GGA-PBEsol predicts that sulvanite Cu3NbS4 (space group P-43m) has a cell parameter a of 5.425 Å. When it is measured, a = 5.5 Å (X-ray diffraction). GGA-PBEsol predicts that a substitutional Ni impurity at the Ag site (NiAg) (site 1 of 3) in Ag<sub>3</sub>Cu<sub>3</sub>Sn<sub>2</sub> (space group Pm, #6) (Ni doping level: 8.33%) has a cell parameter a of 4.998 Å, a cell parameter along the b axis of 4.481 Å, a cell parameter along the c axis of 5.649 Å, a ⟨d⟩ from the doped site to its 12 NNs of 2.779 Å and a lattice volume change on a per-atom basis of -1.546 %. GGA-PBEsol gives a substitutional B impurity at the N site (BN) in hafnium(III) nitride (space group F-43m, #216) (site fraction 1/16) a cell parameter a of 4.876 Å, a ⟨d⟩ from the doped site to its 4 NNs of 2.225 Å and a lattice volume change on a per-atom basis of 0.901 %. GGA-PBE predicts that a substitutional P impurity at the N site (PN) in a sheet of Y<sub>2</sub>BNBr<sub>2</sub> (site fraction 1/4) has a cell parameter a of 3.877 Å, a cell parameter along the b axis of 6.925 Å, an out-of-plane distance between the outermost atoms of 7.089 Å and a mean distance between the dopant and the closest atom of 1.879 Å. GGA-PBE gives C substituting for N (site 3 of 3) in Hf4TiN5 (space group R-3m) (20% C) a cell parameter a of 3.194 Å, a cell parameter along the c axis of 38.88 Å, a ⟨d⟩ from the doped site to its 6 NNs of 2.219 Å and a lattice volume change on a per-atom basis of 1.463 %. r²SCAN predicts that CoNi<sub>4</sub>Al<sub>2</sub>Si<sub>3</sub> (space group Amm2, #38) has a cell parameter a of 2.811 Å, a cell parameter along the b axis of 3.968 Å and a cell parameter along the c axis of 19.76 Å. GGA-PBE predicts that ordered Hf<sub>0.5</sub>Ti<sub>0.5</sub>N (space group Pmmn, #59) has a cell parameter a of 3.130 Å, a cell parameter along the b axis of 4.420 Å, a cell parameter along the c axis of 6.235 Å, a mass density of 9.794 g/cm³, an average nearest-neighbor distance ⟨d<sub>NN</sub>⟩ of 2.171 Å and a separation of the closest pair of atoms of 2.138 Å. r²SCAN predicts that a substitutional P impurity at the C site (PC) in Sr<sub>2</sub>Sc<sub>2</sub>CAs<sub>2</sub> (space group P-6m2, #187) (site fraction 1/4) has a cell parameter a of 4.116 Å, a cell parameter along the c axis of 12.72 Å, a ⟨d⟩ from the doped site to its 3 NNs of 2.660 Å and a lattice volume change on a per-atom basis of 3.966 %. GGA-PBEsol predicts that MoPb<sub>2</sub> (space group P6<sub>4</sub>22, #181) has a cell parameter a of 5.437 Å, a cell parameter along the c axis of 7.571 Å, a mass density of 13.12 g/cm³, an average nearest-neighbor distance ⟨d<sub>NN</sub>⟩ of 2.960 Å and a separation of the closest pair of atoms of 2.960 Å. GGA-PBEsol predicts that B2 RuTi has a cell parameter a of 3.047 Å, a mass density of 8.746 g/cm³, an average nearest-neighbor distance ⟨d<sub>NN</sub>⟩ of 2.638 Å and a separation of the closest pair of atoms of 2.638 Å. As measured, RuTi (Pm-3m) has a = 3.07 Å (B2). GGA-PBE predicts that a substitutional Al impurity at the Si site (AlSi) (next to 1 Mo, 5 Si and 4 W) in ordered W<sub>0.75</sub>Mo<sub>0.25</sub>Si<sub>2</sub> (space group Pmmm, #47) (site fraction 1/16) has a cell parameter a of 3.227 Å, a cell parameter along the b axis of 6.463 Å, a cell parameter along the c axis of 7.925 Å, a ⟨d⟩ from the doped site to its 10 NNs of 2.651 Å and a lattice volume change on a per-atom basis of 0.634 %. GGA-PBEsol gives delta-HAlO<sub>2</sub> (space group Pmn2<sub>1</sub>, #31) a cell parameter a of 2.841 Å, a cell parameter along the b axis of 4.186 Å and a cell parameter along the c axis of 4.703 Å. As measured, it has a = 2.83 Å (single crystal, 295 K, single-crystal X-ray diffraction, on the paper's own axes).